Calculated properties

ThOI2 (Cm) was studied in r2SCAN+D3(BJ), where its lattice constant a equals 6.987 Å, its lattice constant b equals 4.034 Å, its lattice constant c equals 8.539 Å, its density equals 7.197 g/cm³, its mean distance to the nearest neighbour equals 2.826 Å and its mean distance from Th to its 3 nearest neighbours equals 2.329 Å.
Within DFT (r2SCAN), the cesium rubidium aluminum sulfide CsRbAl2S4 (C2) (ε_[010] = -2%, uniaxial) is found to have a lattice constant a of 7.543 Å, a lattice constant b of 11.87 Å, a lattice constant c of 5.773 Å, a density of 2.792 g/cm³, a mean distance to the nearest neighbour of 2.582 Å and a shortest distance from Rb to its first shell of neighbours of 3.570 Å.
Au4In7Pd intermetallic (P-43m) was studied in DFT (r2SCAN), where its lattice constant a equals 6.497 Å, its density equals 10.28 g/cm³ and its mean distance to the nearest neighbour equals 2.811 Å.
Within DFT (r2SCAN), TaCu intermetallic (Pmmn) is found to have a lattice constant a of 2.952 Å, a lattice constant b of 3.548 Å, a lattice constant c of 5.729 Å, a density of 13.53 g/cm³ and a mean distance to the nearest neighbour of 2.639 Å.
Within DFT (r2SCAN), NiAu2CuSn2 (Immm) (+1.5% uniaxial strain along [001]) is found to have a lattice constant a of 3.922 Å, a lattice constant b of 4.184 Å, a lattice constant c of 12.92 Å, a density of 11.80 g/cm³, a mean distance to the nearest neighbour of 2.686 Å and a shortest distance from Ni to its first shell of neighbours of 2.730 Å.
Within DFT (PBEsol), the indium yttrium telluride InYTe2 (Cm) is found to have a lattice constant a of 7.421 Å, a lattice constant b of 4.286 Å, a lattice constant c of 8.526 Å, a density of 5.873 g/cm³, a mean distance to the nearest neighbour of 3.129 Å and a mean distance from Y to its 6 nearest neighbours of 3.058 Å.
TiGeSi (Imm2) was studied in DFT (r2SCAN), where its lattice constant a equals 3.024 Å, its lattice constant b equals 3.474 Å, its lattice constant c equals 8.549 Å, its density equals 5.493 g/cm³ and its mean distance to the nearest neighbour equals 2.694 Å.
Experimentally, MnSnF6 (R-3) has a = 5.41, c = 14.13 Å (powder, uncertain last digit). the manganese tin fluoride MnSnF6 (R-3) was studied in DFT (r2SCAN) (remark: not the ground state; doubtful: two programs disagree under PBEsol), where its lattice constant a equals 5.295 Å.
In7P5As2 (R3m) was studied in DFT (r2SCAN), where its lattice constant a equals 4.218 Å, its lattice constant c equals 72.30 Å, its density equals 4.958 g/cm³ and its mean distance to the nearest neighbour equals 2.571 Å.
DyPtSb (F-43m) was studied in DFT (PBEsol), where its lattice constant a equals 6.536 Å, its density equals 11.40 g/cm³, its mean distance to the nearest neighbour equals 2.830 Å and its mean distance from Sb to its 4 nearest neighbours equals 2.830 Å.
When LiAsF6 (R-3) is measured, a = 5.016, c = 13.028 Å (powder XRD). LiAsF6 (R-3) was studied in DFT (PBEsol) (remark: doubtful), where its lattice constant a equals 5.073 Å.
CaIrSn intermetallic (P4/nmm) (under 3 GPa) was studied in DFT (r2SCAN), where its lattice constant a equals 4.378 Å, its lattice constant c equals 6.970 Å, its density equals 8.727 g/cm³, its mean distance to the nearest neighbour equals 2.804 Å, its shortest distance from Sn to its first shell of neighbours equals 2.671 Å and its longest distance from Sn to its first shell of neighbours equals 2.671 Å.
Within DFT (r2SCAN), ScHfZnIn intermetallic (P4mm) is found to have a lattice constant a of 3.173 Å, a lattice constant c of 7.886 Å, a density of 8.440 g/cm³ and a mean distance to the nearest neighbour of 2.929 Å.
Within DFT (r2SCAN), Mg2Hg2Se3Te (R3m) is found to have a lattice constant a of 4.388 Å, a lattice constant c of 42.54 Å, a density of 5.719 g/cm³, a mean distance to the nearest neighbour of 2.628 Å, a shortest distance from Se to its first shell of neighbours of 2.572 Å and a longest distance from Se to its first shell of neighbours of 2.691 Å.
In experiments on unstrained AgGaO2 (3-layer polytype, R-3m), a = 2.989, c = 18.534 Å (powder). Within DFT (r2SCAN), α-AgGaO2 (R-3m) (-3% biaxial strain in the (0001) plane) is found to have a lattice constant a of 2.902 Å, a lattice constant c of 18.83 Å, a density of 7.604 g/cm³, a mean distance to the nearest neighbour of 2.003 Å, a shortest distance from Ga to its first shell of neighbours of 1.970 Å and a longest distance from Ga to its first shell of neighbours of 1.970 Å.
Within DFT (r2SCAN), the scandium indium nitride Sc3InN4 (Pm-3m) is found to have a lattice constant a of 4.554 Å, a density of 5.376 g/cm³, a mean distance to the nearest neighbour of 2.277 Å, a shortest distance from N to its first shell of neighbours of 2.277 Å and a longest distance from N to its first shell of neighbours of 2.277 Å.
Experimentally, Pb3O4 (minium, P42/mbc) has a density of 9.1 g/cm³ (given as specific gravity). Within DFT (r2SCAN), the lead oxide Pb3O4 (Pbam) is found to have a lattice constant a of 6.953 Å, a lattice constant b of 9.947 Å, a lattice constant c of 3.449 Å, a density of 9.544 g/cm³, a mean distance to the nearest neighbour of 2.227 Å and a shortest distance from O to its first shell of neighbours of 2.162 Å.
Within DFT (r2SCAN), Ga2In2NSb3 (P3m1) is found to have a lattice constant a of 4.202 Å, a lattice constant c of 13.99 Å, a density of 5.808 g/cm³, a mean distance to the nearest neighbour of 2.476 Å, a shortest distance from In to its first shell of neighbours of 2.144 Å and a longest distance from In to its first shell of neighbours of 2.471 Å.
Within DFT (r2SCAN), CuBa2O2Se (P4/mmm) is found to have a lattice constant a of 4.017 Å, a lattice constant c of 7.484 Å, a density of 6.176 g/cm³, a mean distance to the nearest neighbour of 2.484 Å and a mean distance from Ba to its 4 nearest neighbours of 2.733 Å.
Within DFT (r2SCAN), SnGe2N4 (Imma) is found to have a lattice constant a of 6.002 Å, a lattice constant b of 6.043 Å, a lattice constant c of 8.491 Å, a density of 6.902 g/cm³, a mean distance to the nearest neighbour of 1.958 Å and a shortest distance from N to its first shell of neighbours of 1.883 Å.
Ge3Bi2S6 (R3m) was studied in r2SCAN+rVV10, where its lattice constant a equals 3.811 Å, its lattice constant c equals 60.34 Å, its density equals 5.437 g/cm³ and its mean distance to the nearest neighbour equals 2.618 Å.
PdNi2Al intermetallic (P4/mmm) (under 7.5 GPa) was studied in DFT (r2SCAN), where its lattice constant a equals 3.579 Å, its lattice constant c equals 3.678 Å, its density equals 8.841 g/cm³, its mean distance to the nearest neighbour equals 2.530 Å, its shortest distance from Pd to its first shell of neighbours equals 2.530 Å and its longest distance from Pd to its first shell of neighbours equals 2.566 Å.
Sn2SiGe5 (Cm) ((001) plane strained biaxially by +3%) was studied in DFT (r2SCAN), where its lattice constant a equals 14.13 Å, its lattice constant b equals 4.270 Å, its lattice constant c equals 7.095 Å, its density equals 4.969 g/cm³, its mean distance to the nearest neighbour equals 2.515 Å and its shortest distance from Sn to its first shell of neighbours equals 2.646 Å.
Sr2CuGa intermetallic (R3m) was studied in DFT (r2SCAN), where its lattice constant a equals 4.376 Å, its lattice constant c equals 24.27 Å, its density equals 3.819 g/cm³ and its mean distance to the nearest neighbour equals 2.886 Å.
TaPt2Se5Te (Cm) was studied in r2SCAN+D3(BJ), where its lattice constant a equals 13.53 Å, its lattice constant b equals 3.641 Å, its lattice constant c equals 8.522 Å, its density equals 8.955 g/cm³, its mean distance to the nearest neighbour equals 2.520 Å and its β of the conventional cell equals 104.9 °.
Within DFT (r2SCAN), RbMgAgTe2 (I-4m2) (+1% uniaxial strain along [001]) is found to have a lattice constant a of 4.542 Å, a lattice constant c of 15.75 Å, a density of 4.832 g/cm³, a mean distance to the nearest neighbour of 3.067 Å, a shortest distance from Te to its first shell of neighbours of 2.861 Å and a longest distance from Te to its first shell of neighbours of 2.861 Å.
B2AsN (P-4m2) ((001) plane strained biaxially by +0.5%) was studied in hybrid DFT (HSE06), where its lattice constant a equals 2.986 Å, its lattice constant c equals 4.256 Å, its density equals 4.837 g/cm³, its mean distance to the nearest neighbour equals 1.777 Å, its shortest distance from B to its first shell of neighbours equals 1.712 Å and its longest distance from B to its first shell of neighbours equals 1.712 Å.
the gold aluminum selenide AuAlSe2 (C2/m) was studied in DFT (PBEsol), where its lattice constant a equals 6.466 Å, its lattice constant b equals 3.730 Å, its lattice constant c equals 7.783 Å, its density equals 7.028 g/cm³, its mean distance to the nearest neighbour equals 2.434 Å and its mean distance from Al to its 6 nearest neighbours equals 2.538 Å.
BaSrAgBi (F-43m) (+3% biaxial strain in the (111) plane) was studied in hybrid DFT (HSE06), where its lattice constant a equals 8.379 Å, its density equals 6.127 g/cm³, its mean distance to the nearest neighbour equals 3.495 Å, its shortest distance from Ag to its first shell of neighbours equals 3.468 Å, its longest distance from Ag to its first shell of neighbours equals 3.680 Å and its strain normal to the (111) plane equals -1.821 %.
Be2SeTe (P-4m2) was studied in DFT (r2SCAN), where its lattice constant a equals 3.833 Å, its lattice constant c equals 5.406 Å, its density equals 4.695 g/cm³, its mean distance to the nearest neighbour equals 2.315 Å and its mean distance from Be to its 4 nearest neighbours equals 2.347 Å.
Y3Au2Ga intermetallic (P4/mmm) was studied in DFT (r2SCAN), where its lattice constant a equals 3.571 Å, its lattice constant c equals 10.81 Å, its density equals 8.798 g/cm³, its mean distance to the nearest neighbour equals 3.091 Å, its shortest distance from Ga to its first shell of neighbours equals 3.097 Å and its longest distance from Ga to its first shell of neighbours equals 3.097 Å.
Experimentally, unstrained HfCuSn (P63mc) has a = 4.437, c = 6.387 Å (polycrystal, powder X-ray diffraction). HfCuSn intermetallic (P63mc) (ε_[1-100] = +1%, uniaxial) was studied in DFT (r2SCAN), where its lattice constant a equals 4.476 Å, its lattice constant c equals 6.415 Å, its density equals 10.84 g/cm³, its mean distance to the nearest neighbour equals 2.681 Å, its shortest distance from Sn to its first shell of neighbours equals 2.610 Å and its longest distance from Sn to its first shell of neighbours equals 3.068 Å.